First-principles data

When Be2B (Fm-3m) is measured, the bulk modulus is 152 GPa (ceramic, contains BeO and BeB2 impurities, some porosity). optB88-vdW predicts that antifluorite diberyllium boride has a K$_{0}$ of 147 GPa.
In experiments on Be3Mn4Si3O12S (P-43n), the bulk modulus is 111 GPa (helvite, single crystal, single-crystal compression). rVV10 gives cubic Be$_{3}$Mn$_{4}$Si$_{3}$O$_{12}$S (P-43n, #218) a K$_{0}$ of 115 GPa.
When AgAuTe4 (P2/c) is measured, the bulk modulus is 41.1 GPa (low-pressure monoclinic P2/c, single crystal, 300 K, high-pressure XRD). r2SCAN+D3, Reuss's bound, as under hydrostatic pressure gives AgAuTe4 (P2/c) a K$_{0}$ of 34 GPa.
Measurements on ZrO2 (P21/c) find a bulk modulus of 159 GPa (powder, 298 K, synchrotron X-ray diffraction under hydrostatic pressure). HSE06 hybrid DFT predicts that m-zirconium oxide has a K$_{0}$ of 208 GPa.
When CsI (Pm-3m) is measured, the bulk modulus is 12.4 GPa (298 K, adiabatic). r2SCANh gives CsCl-type CsI (Pm-3m) a K$_{0}$ of 12 GPa.
When HgSe (F-43m) is measured, the bulk modulus is 48.3 GPa. optB86b-vdW gives zinc-blende HgSe (F-43m) a K$_{0}$ of 47 GPa.
Experimentally, ZrSiO4 (I41/amd) has a bulk modulus of 227 GPa (zircon, tetragonal, single crystal, high-pressure single-crystal XRD). AFQMC, under hydrostatic pressure predicts that ZrSiO4 (I41/amd) (on the r2SCAN structure) (remark: in a supercell of 12 atoms, carried to the infinite crystal by the RPA) has a K$_{0}$ of 232 GPa.
Experiment gives ZnSb (Pbca) a bulk modulus of 54.8 GPa (roughly, at 300 K, from ultrasonic elastic constants). optB88-vdW gives orthorhombic zinc monoantimonide (Pbca, #61) a K$_{0}$ of 48 GPa.
BEEF-vdW gives post-perovskite CaPtO$_{3}$ a K$_{0}$ of 136 GPa.
Measurements on SmTe (Fm-3m) find a bulk modulus of 40 GPa. B3LYP gives NaCl-type samarium(II) telluride (4f electrons in the valence) a K$_{0}$ of 31 GPa.
Measurements on CuZn (Pm-3m) find a bulk modulus of 116 GPa. AM05 predicts that B2 CuZn has a K$_{0}$ of 136 GPa.
When PbBi2S4 (Pnma) is measured, the bulk modulus is 43.9 GPa (galenobismutite, single crystal, single-crystal X-ray diffraction). DFT-LDA gives orthorhombic PbBi$_{2}$S$_{4}$ (Pnma, #62) a K$_{0}$ of 61 GPa.